Calculated properties

Task: estimate the rigid-ion Morse (force field) result for alpha-quartz GeO₂ (-3% biaxial strain parallel to (0001)) (remark: without LO-TO splitting).
Answer: highest phonon wavenumber at q = 0 (without LO–TO splitting) 1037 cm^-1
Measurements on unstrained GeO2 (P3121) find a highest zone-centre phonon of 960 cm⁻¹ (Raman).

Q: What does DFT (PBEsol) give for LaAgTe [P4/nmm] (remark: without LO-TO splitting)?
A: The highest phonon wavenumber at q = 0 (without LO–TO splitting) is 147 cm^-1.

Q: What does PET-OMAD-S (machine-learned potential) give for ScGaN2 [Cm] (+2% uniaxial strain along [010]) (remark: without LO-TO splitting)?
A: The highest phonon wavenumber at q = 0 (without LO–TO splitting) is 684 cm^-1.

Q: What does DFT (PBEsol) give for HfTiCo₂W₂ [Imm2] (remark: without LO-TO splitting)?
A: The highest phonon wavenumber at q = 0 (without LO–TO splitting) is 316 cm^-1.

Q: What does GFN1-xTB (tight binding) give for ordered PbSe₀.₅Te₀.₅ [Pmm2] (+1.6% [010] uniaxial strain) (remark: without LO-TO splitting)?
A: The highest phonon wavenumber at q = 0 (without LO–TO splitting) is 139 cm^-1.

Task: estimate the DFT (r2SCAN) result for Rb₆OTe₂ [Fm3̄m] (using the Cs₆OTe₂ cell parameters) (remark: without LO-TO splitting).
Answer: highest phonon wavenumber at q = 0 (without LO–TO splitting) 277 cm^-1

Q: What does GAM give for RhGaS [Pmn2₁] (remark: without LO-TO splitting)?
A: The highest phonon wavenumber at q = 0 (without LO–TO splitting) is 364 cm^-1.

Task: estimate the DFT (r2SCAN) result for Ba₂Sr₂Ti₂Te₇Se [P1] (at a pressure of 4 GPa) (remark: doubtful: it relaxed to a cell whose proportions differ from the given one's by over 8%; without LO-TO splitting).
Answer: highest phonon wavenumber at q = 0 (without LO–TO splitting) 355 cm^-1

Task: estimate the PET-OMat-S (machine-learned potential) result for ZrTi₂N₃ [P4/nmm] (remark: without LO-TO splitting).
Answer: highest phonon wavenumber at q = 0 (without LO–TO splitting) 572 cm^-1

Task: estimate the SevenNet-l3i5 (machine-learned potential) result for SrPt₂Cu₃ [P6/mmm] (using the SrPt₂Au₃ cell parameters) (remark: without LO-TO splitting).
Answer: highest phonon wavenumber at q = 0 (without LO–TO splitting) 137 cm^-1

Q: What does MACE-MPA-0+D3(BJ) (machine-learned potential) give for Hg₃As₂I₂ [C2/m] (remark: without LO-TO splitting)?
A: The highest phonon wavenumber at q = 0 (without LO–TO splitting) is 204 cm^-1.

Task: estimate the DFT (PBEsol) result for HfSn₃O₈ [C222] (remark: without LO-TO splitting).
Answer: highest phonon wavenumber at q = 0 (without LO–TO splitting) 756 cm^-1

Task: estimate the PET-OMat-S (machine-learned potential) result for ordered Cd₀.₇₅Hg₀.₂₅Te [R3m] (+0.75% [11̄00] uniaxial strain) (remark: without LO-TO splitting).
Answer: highest phonon wavenumber at q = 0 (without LO–TO splitting) 145 cm^-1

Task: estimate the DFT (PBEsol) result for Hf₄C₂SbTe [P6̄m2] (remark: without LO-TO splitting).
Answer: highest phonon wavenumber at q = 0 (without LO–TO splitting) 565 cm^-1

Task: estimate the PET-OMat-S (machine-learned potential) result for V₉Ti₂Re [Cmmm] (+3% biaxial strain parallel to (010)) (remark: without LO-TO splitting).
Answer: highest phonon wavenumber at q = 0 (without LO–TO splitting) 265 cm^-1

Q: What does DFT (PBEsol) give for MgAg₂TiSe₄ [I4̄] (+0.75% shear deformation between [110] and [001]) (remark: without LO-TO splitting)?
A: The highest phonon wavenumber at q = 0 (without LO–TO splitting) is 319 cm^-1.

Task: estimate the DFT (r2SCAN) result for M-YNbO₄ (remark: without LO-TO splitting).
Answer: highest phonon wavenumber at q = 0 (without LO–TO splitting) 811 cm^-1
Measurements on YNbO4 (C2/c) find a highest zone-centre phonon of 832 cm⁻¹ (M fergusonite (monoclinic), Raman-active modes only, Raman spectroscopy).

Q: What does r2SCAN+rVV10 give for SnPbSeTe [Pmn2₁] (remark: without LO-TO splitting)?
A: The highest phonon wavenumber at q = 0 (without LO–TO splitting) is 179 cm^-1.

Task: estimate the DFT (r2SCAN) result for LaScGa₂ [P4/mmm] (-0.5% [001] uniaxial strain) (remark: without LO-TO splitting).
Answer: highest phonon wavenumber at q = 0 (without LO–TO splitting) 202 cm^-1

Task: estimate the DFT (PBEsol) result for Ba₂HfSe₄ [I4/mmm] (+1.5% biaxial strain parallel to (001)) (remark: without LO-TO splitting).
Answer: highest phonon wavenumber at q = 0 (without LO–TO splitting) 221 cm^-1

Q: What does PET-OMat-S+D3(BJ) (machine-learned potential) give for LaAuSe₂ [Pnnm] (-4.5% biaxial strain parallel to (010)) (remark: without LO-TO splitting)?
A: The highest phonon wavenumber at q = 0 (without LO–TO splitting) is 228 cm^-1.

Task: estimate the PET-OMAD-S (machine-learned potential) result for Y₂ZnSb₄ [P4̄m2] (remark: without LO-TO splitting).
Answer: highest phonon wavenumber at q = 0 (without LO–TO splitting) 190 cm^-1

Task: estimate the MEAM (force field) result for dhcp Pd [P6₃/mmc] (remark: without LO-TO splitting).
Answer: highest phonon wavenumber at q = 0 (without LO–TO splitting) 194 cm^-1

Task: estimate the DFT (PBEsol) result for Ag4CaSb2 [R-3m] (remark: without LO-TO splitting).
Answer: highest phonon wavenumber at q = 0 (without LO–TO splitting) 167 cm^-1

Task: estimate the rev-vdW-DF2 result for Mg₂Ga₂Se₃Te₂ [P3̄m1] (remark: without LO-TO splitting).
Answer: highest phonon wavenumber at q = 0 (without LO–TO splitting) 303 cm^-1

Q: What does DFT (PBEsol) give for CaPtSn [P4/nmm] (remark: without LO-TO splitting)?
A: The highest phonon wavenumber at q = 0 (without LO–TO splitting) is 197 cm^-1.

Q: What does PET-OMAD-S (machine-learned potential) give for MgSnHg₂S₄ [I4̄2m] (remark: without LO-TO splitting)?
A: The highest phonon wavenumber at q = 0 (without LO–TO splitting) is 325 cm^-1.

Q: What does PET-OMAD-S (machine-learned potential) give for SrB₂C₂ [I4/mcm] (remark: without LO-TO splitting)?
A: The highest phonon wavenumber at q = 0 (without LO–TO splitting) is 1272 cm^-1.

Task: estimate the PET-OMat-S (machine-learned potential) result for Hf₃TiC₂Si₂ [P3m1] (remark: without LO-TO splitting).
Answer: highest phonon wavenumber at q = 0 (without LO–TO splitting) 589 cm^-1

Task: estimate the hybrid DFT (HSE06) result for Cs₃TlF₄ [R3m] (+2% biaxial (0001) strain at constant perpendicular cell length) (remark: without LO-TO splitting).
Answer: highest phonon wavenumber at q = 0 (without LO–TO splitting) 202 cm^-1

Task: estimate the DFT-LDA result for InAl₄P₄Sb [R3m] (remark: without LO-TO splitting).
Answer: highest phonon wavenumber at q = 0 (without LO–TO splitting) 463 cm^-1

Task: estimate the AM05 result for RbMgBiBr₆ [P312] (remark: doubtful: it relaxed to a cell whose proportions differ from the given one's by over 8%; without LO-TO splitting).
Answer: highest phonon wavenumber at q = 0 (without LO–TO splitting) 259 cm^-1